First-principles data

crystal & space group & system & theory & remark & result & measured \\
\hline
indium telluride InTe & P6$_3$/mmc & +0.75% strain applied along the [11-20] axis & r2SCAN+rVV10 & - & minimum optical phonon frequency ω$_{min}$ at the Γ point (imaginary modes negative) 15.62 cm-1 & - \\
sodium lanthanum zirconium oxide NaLaZr$_2$O$_6$ & P4/mmm & - & PBE & - & length of lattice vector a 4.110 Å; lattice constant c 8.371 Å; density ρ 5.170 g/cc; avg. NN distance r$_{NN}$ 2.227 Å; shortest La–X distance (X in the first shell) 2.744 Å; maximum distance from La to its first-shell neighbors 2.907 Å & - \\
HfSSe & - & sheet & HSE06@PBE & - & ionisation energy 6.12 eV & - \\
lanthanum ruthenium cadmium boride LaRu$_2$Cd$_2$B & P4/mmm & +1.5% isotropic strain within the (001) plane & r²SCAN & - & calculated VBM–CBM gap 0.00 eV & - \\
molybdenum tin sulfide Mo$_3$SnS$_8$ & Pmm2 & (010) plane strained biaxially by +2.4%, remaining dimensions unchanged & PBE+D3(BJ) & doubtful: the average over energy may be far from the value at the Fermi level itself, and can even change the other way & DOS within ~0.4 eV of E$_F$ 0.223 states/eV per atom & - \\
Fe-Co-Ni compound Fe$_3$Co$_3$Ni$_4$ & P4mm & -2% strain applied along the [001] axis & SevenNet-0 (machine-learned potential) & - & volume per atom 11.0 Å³ per atom & - \\
TaNb$_2$AsP$_2$ & Cm & - & PET-OMat-S (machine-learned potential) & - & minimum optical phonon frequency ω$_{min}$ at the Γ point (imaginary modes negative) 106.5 cm-1 & - \\
Ni-Al compound NiAl$_2$ & P-3m1 & - & PBEsol & doubtful: differences from other cells or methods may come from unequal k-meshes, smearings or other settings; without LO-TO splitting & highest-frequency Γ mode without LO–TO splitting 363 cm-1 & - \\
hafnium zirconium oxide Hf$_3$ZrO$_8$ & P-4m2 & (001) plane strained biaxially by +2.4%, remaining dimensions unchanged & PBE & - & conduction-band effective mass 0.98 m_0 & - \\
BAlSb$_2$ & P3m1 & - & PBEsol & without LO-TO splitting & highest-frequency Γ mode without LO–TO splitting 540 cm-1 & - \\
bcc Fe & Im-3m & starting from orthorhombic Fmmm & PBE & - & volume per atom 11.3 Å³ per atom & volume 11.84 Å³/atom (diffraction) \\
HgSbSeS$_2$ & - & sheet & HSE06@PBE & - & calculated VBM–CBM gap 1.87 eV & - \\
HfNbSe4 & P2/m & at 4 GPa & PBE+D3(BJ) & - & calculated VBM–CBM gap 0.00 eV & - \\
Pb2ZrTiO6 & Pmm2 & +0.5% biaxial strain in the (001) plane & LDA+U & doubtful & harmonic mean of the directional hole effective masses 0.550 m_0 & - \\
TiMoN2 & P-6m2 & - & PBEsol & - & DOS within ~0.2 eV of E$_F$ 0.341 states/eV per atom; mean Fermi speed 2.095 10⁵ m/s; arithmetic mean of the Voigt and Reuss shear moduli 228.1 GPa; VRH Young's modulus 557.0 GPa; single-crystal elastic constant C11 615.8 GPa; single-crystal elastic constant C12 206.2 GPa & - \\
ScYN2 & C2 & - & PBEsol & doubtful: it includes the strain energy of another functional's geometry & ΔH$_f$ -1.91 eV atom⁻¹ & - \\